MoSiC₂ (R3m), biaxial ε_∥ = -2.4%, (101̄0) plane
functional: DFT-PBE
volume: 11.4 Å³ per atom

V3Zn2C (P4132)
functional: DFT-PBE
lattice constant a: 6.634 Å

Eu-Ga-Al compound EuGa₃Al (I4mm)
functional: SevenNet-0 (machine-learned potential)
bulk modulus: 51 GPa

lead tin titanium oxide (Pb₂SnTiO₆) (Pmm2)
functional: SevenNet-l3i5 (machine-learned potential)
remark: without LO-TO splitting
highest zone-center phonon: 775 cm⁻¹

lanthanum scandium gallium oxide (La₂ScGaO₆) (P4/mmm)
functional: MACE-MPA-0 (machine-learned potential)
lowest optical phonon at the zone centre (negative if imaginary): -114.6 cm⁻¹

Sn3Pb5Se7Te (Pm)
functional: PBE0@PBE
theoretical smallest direct gap: 0.693 eV

LaCo2In7 (I4/mmm)
functional: DFT-PBE
formation energy: -0.15 eV per atom

lead manganese chloride (PbMnCl₆) (Pmma)
functional: MACE-MPA-0 (machine-learned potential)
remark: doubtful: it includes the strain energy of another functional's geometry
formation energy: -0.91 eV per atom

W3MoS8 (Imm2)
functional: PBE+D3(BJ)
lattice constant a: 3.153 Å
lattice constant b: 24.23 Å
lattice constant c: 5.461 Å
density: 7.198 g/cm³
mean distance to the nearest neighbour: 2.404 Å
shortest distance from Mo to its first shell of neighbours: 2.401 Å

W2Mo5N7 (P-6m2), +3% biaxial strain in the (0001) plane
functional: DFT-r2SCAN
density of states within about 0.4 eV of the Fermi level: 0.598 states/eV per atom
energy relative to the unstrained cell: 37.56 meV/atom
mean in-plane stress, positive in tension: 18.73 GPa

NiSi2 (Fm-3m), +2% biaxial strain in the (111) plane, other dimensions held
functional: DFT-PBE
density of states within about 0.2 eV of the Fermi level: 0.317 states/eV per atom
mean Fermi velocity: 6.921 10⁵ m/s
energy relative to the unstrained cell: 10.15 meV/atom
mean in-plane stress, positive in tension: 5.922 GPa

Mn-Fe-Co-Ni compound MnFeCo₂Ni₄ (Pmm2), ε_[001] = -0.5%, uniaxial
functional: DFT-PBEsol
volume: 10.6 Å³ per atom

MgTi2O5 (Cmcm), on the lattice of MgZr2O5
functional: DFT-PBEsol
mean distance to the nearest neighbour: 1.977 Å
mean distance from the Ti site to its 6 nearest neighbours: 2.067 Å

Cd2SeTe (P4/mmm)
functional: DFT-r2SCAN
density: 6.957 g/cm³
mean distance to the nearest neighbour: 2.952 Å
lattice constant a: 4.174 Å
lattice constant c: 5.910 Å
mean distance from the Cd site to its 6 nearest neighbours: 2.953 Å

Fe-Pt-Ni compound Fe₂Pt₃Ni₃ (P4mm)
functional: PET-OMat-S (machine-learned potential)
elastic constant C44: 120.0 GPa
Poisson's ratio (Hill average): 0.231
longitudinal speed of sound in a polycrystal: 4.308 km/s
transverse speed of sound in a polycrystal: 2.547 km/s
elastic Debye temperature: 356.9 K

Ru2PtAg (P3m1), +3% biaxial strain in the (0001) plane
functional: PET-MAD-S 1.6 (machine-learned potential)
volume: 15.4 Å³ per atom

InBNSb (P3m1), biaxial ε_∥ = +0.75%, (112̄0) plane
functional: DFT-PBEsol
volume: 17.3 Å³ per atom

delafossite AgInO₂
functional: PBE+D3(BJ)
bulk modulus: 111 GPa

Al₂NP (P6̄m2), 4 GPa
functional: DFT (LDA)
volume: 15.0 Å³ per atom

rock-salt SnTe (Fm-3m)
functional: DFT-PBE
volume: 33.0 Å³ per atom
expt.: volume 31.11 Å³/atom (diffraction)

tungsten tantalum sulfide (WTaS₄) (P6̄m2), at the lattice parameters of WReS₄
functional: vdW-DF-cx
density of states within about 0.2 eV of the Fermi level: 0.386 states/eV per atom

tantalum carbide (TaC) (P6₃mc), initial structure: P63mc, variant 1
functional: DFT-PBE
density of states within about 0.4 eV of the Fermi level: 0.418 states/eV per atom

Pt5NiSi3 (Amm2)
functional: DFT-PBEsol
formation energy: -0.65 eV per atom

Ti-Cr-Fe-Ni compound Ti₄CrFe₂Ni (R3m)
functional: DFT-PBEsol
remark: doubtful: it includes the strain energy of another functional's geometry
formation energy: -0.31 eV per atom